formula & symmetry & functional & volume [Å³ per atom] & lab value \\
\hline
CdI2-type HfSe$_2$ & - & PET-OMat-S+D3(BJ) (machine-learned potential) & 24.3 & - \\
CMoNTi$_3$ & C2 & GGA-PBE & 12.9 & - \\
CdMgO$_8$Zn$_6$ & Cm & DFT-LDA & 12.0 & - \\
Al$_2$AsIn$_6$Sb$_7$ & Cm & GGA-PBEsol & 32.3 & - \\
HfZr2Si3N8 & P1 & PET-OMAD-S (machine-learned potential) & 11.6 & - \\
Se & C2 & DFT-LDA & 23.0 & Se (P21/c): volume = 30.28 Å³/atom (diffraction) \\
Ca$_3$NiO$_6$Ti & R$\bar{3}$c & GGA-PBEsol & 11.7 & - \\
CdMg$_2$Te$_5$Zn$_2$ & Pm & GGA-PBEsol & 31.3 & - \\
CuPt-type As$_2$GaIn & - & GGA-PBEsol & 25.5 & - \\
Ti3VO8 & C222 & PET-OMat-S (machine-learned potential) & 11.7 & - \\
AsGa$_3$P$_2$ & Cc & PET-OMat-S (machine-learned potential) & 21.8 & - \\
paradamite (AsHO$_5$Zn$_2$) & - & GGA-PBE & 11.8 & volume = 11.64 Å³/atom (diffraction) \\
Si-XII & - & GGA-PBEsol & 17.8 & Si (Fd-3m): volume = 20.02 Å³/atom (298 K, diffraction) \\
hexagonal Si$_2$W & P6$_4$22 & SevenNet-0 (machine-learned potential) & 13.7 & Si2W (I4/mmm): volume = 13.48 Å³/atom (diffraction) \\
K$_3$O$_2$S & P3 & DFT-LDA & 20.3 & - \\
Al$_3$NiPt & P3m1 & GGA-PBE & 15.1 & - \\
O$_8$PbSiZr$_2$ & I$\bar{4}$m2 & MACE-MPA-0+D3(BJ) (machine-learned potential) & 12.7 & - \\
HfTiSi4 & Amm2 & r²SCAN & 15.2 & - \\
AgBiBr$_6$Cs$_2$ & Fm$\bar{3}$m & GGA-PBEsol & 35.0 & - \\
rutile GeO$_2$ & P4$_2$/mnm & PBE+D3(BJ) & 9.8 & volume = 9.26 Å³/atom (diffraction) \\
Ga2PAs & Pmn21 & GFN1-xTB (tight binding) & 23.2 & - \\
LiNaO$_6$Ta$_2$ & R3 & GGA-PBE & 11.6 & - \\
MgS$_4$Zn$_3$ & P3m1 & GGA-PBEsol & 20.0 & - \\
YInSiGeO7 & P1 & GGA-PBE & 13.4 & - \\
FeLiP & P4/nmm & GGA-PBEsol & 13.1 & - \\
PdNiGe & P4/nmm & GGA-PBEsol & 13.3 & - \\
LiSn & P2/m & SevenNet-l3i5 (machine-learned potential) & 20.8 & volume = 20.53 Å³/atom (diffraction) \\
GaAlSb2 & Cm & PET-MAD-S 1.6 (machine-learned potential) & 24.1 & - \\
As$_2$Ta & C2/m & MACE-MPA-0+D3(BJ) (machine-learned potential) & 17.6 & - \\
YNi2B2C & Fmmm & r²SCAN & 10.7 & - \\
YCI & C2/m & PBE+D3(BJ) & 24.0 & volume = 24.03 Å³/atom (diffraction) \\
alpha-CsO$_4$Re & I4$_1$/amd & SevenNet-0 (machine-learned potential) & 23.1 & - \\